First-principles data

Task: estimate the PET-MAD-S 1.6 (machine-learned potential) result for Zn7S5Te2 (R3m).
Answer: VRH shear modulus G 31.29 GPa, VRH-averaged elastic modulus E 80.83 GPa, elastic tensor component C11 112.7 GPa, elastic tensor component C12 42.32 GPa, elastic tensor component C13 36.99 GPa and elastic tensor component C33 124.1 GPa

Task: estimate the PET-OMAD-S (machine-learned potential) result for Ni₂YSi₂ (No. 139).
Answer: VRH shear modulus G 67.80 GPa, VRH-averaged elastic modulus E 174.8 GPa, elastic tensor component C11 228.9 GPa, elastic tensor component C12 69.54 GPa, elastic tensor component C13 107.4 GPa and elastic tensor component C33 217.6 GPa

Q: What does PBEsol give for Al2In2PAsSb2 (Fmm2)?
A: The VRH shear modulus G is 28.43 GPa, the VRH-averaged elastic modulus E is 73.17 GPa, the frequency of the highest optical mode at Γ in the computed cell is 362.9 cm^-1, the mixing energy relative to In₄PAsSb₂ and Al₄PAsSb₂ in the I4̄2m structure is 8.623 meV per atom, the Poisson's ratio (Hill) is 0.287 and the Vickers hardness (empirical model) is 4.293 GPa.

Q: What does PBEsol give for CdKSbI₅Br (No. 1)?
A: The VRH shear modulus G is 4.16 GPa, the VRH-averaged elastic modulus E is 11.01 GPa, the Poisson's ratio (Hill) is 0.323, the speed of sound (longitudinal, polycrystalline) is 1.897 km s⁻¹ and the S-wave velocity of the polycrystalline material is 0.971 km s⁻¹.

Q: What does SevenNet-l3i5 (machine-learned potential) give for LiAgSrSi₂ (No. 119)?
A: The VRH shear modulus G is 25.18 GPa, the VRH-averaged elastic modulus E is 64.98 GPa, the elastic tensor component C11 is 79.54 GPa, the elastic tensor component C12 is 27.00 GPa, the elastic tensor component C13 is 42.44 GPa and the elastic tensor component C33 is 86.33 GPa.

Q: What does PET-OMat-S (machine-learned potential) give for MnKF₂Cl₂ (No. 123)?
A: The VRH shear modulus G is 19.80 GPa, the VRH-averaged elastic modulus E is 50.99 GPa, the elastic tensor component C11 is 91.63 GPa, the elastic tensor component C12 is 17.36 GPa, the elastic tensor component C13 is 20.54 GPa and the elastic tensor component C33 is 64.18 GPa.

Task: estimate the GFN1-xTB (tight binding) result for SnSi₅ (No. 119).
Answer: VRH shear modulus G 36.87 GPa, VRH-averaged elastic modulus E 96.04 GPa, elastic tensor component C11 138.9 GPa, elastic tensor component C12 39.85 GPa, elastic tensor component C13 62.94 GPa and elastic tensor component C33 120.2 GPa

Task: estimate the PBEsol result for TiAl₂BaO₆ (No. 148).
Answer: VRH shear modulus G 55.92 GPa, VRH-averaged elastic modulus E 144.8 GPa, elastic tensor component C11 278.9 GPa, elastic tensor component C12 80.31 GPa and elastic tensor component C13 39.06 GPa

Q: What does PET-OMat-S (machine-learned potential) give for FeV₃O₆ (No. 146)?
A: The VRH shear modulus G is 33.25 GPa, the VRH-averaged elastic modulus E is 93.73 GPa, the mixing energy relative to Fe₂O₃ and V₂O₃ in the R3̄c structure is 7.968 meV per atom, the Poisson's ratio (Hill) is 0.409, the speed of sound (longitudinal, polycrystalline) is 6.757 km s⁻¹ and the S-wave velocity of the polycrystalline material is 2.647 km s⁻¹.

Q: What does GFN1-xTB (tight binding) give for Ga₄BP₅ (No. 82)?
A: The VRH shear modulus G is 44.45 GPa, the VRH-averaged elastic modulus E is 111.5 GPa, the elastic tensor component C11 is 126.1 GPa, the elastic tensor component C12 is 44.59 GPa, the elastic tensor component C13 is 53.96 GPa and the elastic tensor component C33 is 121.4 GPa.

Task: estimate the SevenNet-0 (machine-learned potential) result for Ta₄CN (No. 12).
Answer: VRH shear modulus G 82.32 GPa, VRH-averaged elastic modulus E 222.7 GPa, Poisson's ratio (Hill) 0.353, speed of sound (longitudinal, polycrystalline) 4.922 km s⁻¹, S-wave velocity of the polycrystalline material 2.346 km s⁻¹ and Debye temperature from elastic wave velocities 327.0 K

Q: What does PET-OMat-S (machine-learned potential) give for Ru4GeSi3 (R3)?
A: The VRH shear modulus G is 82.79 GPa, the VRH-averaged elastic modulus E is 216.3 GPa, the elastic tensor component C11 is 318.7 GPa, the elastic tensor component C12 is 132.7 GPa, the elastic tensor component C13 is 110.0 GPa and the elastic tensor component C33 is 335.8 GPa.

Q: What does PET-OMAD-S (machine-learned potential) give for ordered MgGe₂TeS₀.₅Se₁.₅ (No. 8)?
A: The VRH shear modulus G is 17.82 GPa, the VRH-averaged elastic modulus E is 46.11 GPa, the frequency of the highest optical mode at Γ in the computed cell is 259.3 cm^-1, the Poisson's ratio (Hill) is 0.294, the speed of sound (longitudinal, polycrystalline) is 3.402 km s⁻¹ and the S-wave velocity of the polycrystalline material is 1.838 km s⁻¹.

Task: estimate the PET-MAD-S 1.6 (machine-learned potential) result for AlAgZr₂ (No. 139).
Answer: VRH shear modulus G 41.37 GPa, VRH-averaged elastic modulus E 109.5 GPa, elastic tensor component C11 143.3 GPa, elastic tensor component C12 66.23 GPa, elastic tensor component C13 92.94 GPa and elastic tensor component C33 148.7 GPa

Task: estimate the MACE-MPA-0 (machine-learned potential) result for PtPbAsO6 (P312).
Answer: VRH shear modulus G 41.94 GPa, VRH-averaged elastic modulus E 105.6 GPa, elastic tensor component C11 197.6 GPa, elastic tensor component C12 81.19 GPa, elastic tensor component C13 31.43 GPa and elastic tensor component C33 74.04 GPa

Experimentally, SiO2 (P3221) has a Debye temperature of 563 K (from elastic constants, acoustic-resonance spectroscopy). Experimentally, SiO2 (amorphous) has a longitudinal speed of sound of 5968 m/s (293 K) and a transverse speed of sound of 3764 m/s (293 K, fused silica). Experimentally, SiO2 (amorphous, fused quartz) has a Young's modulus of 70 GPa. Experimentally, SiO2 (amorphous, vitreous) has a shear modulus of 31 GPa (298 K) and a Poisson's ratio of 0.17 (298 K).
Task: estimate the PET-OMAD-S (machine-learned potential) result for SiO₂ (No. 40).
Answer: VRH shear modulus G 30.56 GPa, VRH-averaged elastic modulus E 64.13 GPa, Poisson's ratio (Hill) 0.049, speed of sound (longitudinal, polycrystalline) 5.471 km s⁻¹, S-wave velocity of the polycrystalline material 3.767 km s⁻¹ and Debye temperature from elastic wave velocities 490.2 K